DFT results

Compound & Space group & Case & Method & Remark & Result & measured \\
\hline
vacancy-ordered double perovskite cesium tin(IV) chloride & - & - & GW (G0W0 from PBE) & - & calculated E$_{gap}$ 5.26 eV & optical gap 4.66 eV (diffuse reflectance) \\
ordered In$_{0.25}$Ga$_{0.75}$Te$_{0.25}$Se$_{0.75}$ & P3m1, No. 156 & +1.5% biaxial strain in (0001), no Poisson relaxation & PBE+D3(BJ) & - & lowest zone-center optical phonon frequency (negative if imaginary) 17.29 cm^-1 & - \\
Sn3PbS2Se2 & - & sheet, +1.5% biaxial strain in its plane & DFT (PBEsol) & doubtful & EA 3.46 eV & - \\
ordered In$_{0.5}$Ga$_{1.5}$O$_{3}$ & Cm, No. 8 & (010)-plane biaxial strain: +0.5% & HSE06@PBE & - & calculated E$_{gap}$ 3.19 eV & In0.5Ga1.5O3 (alloy): band gap 4.55 eV (PLD film) \\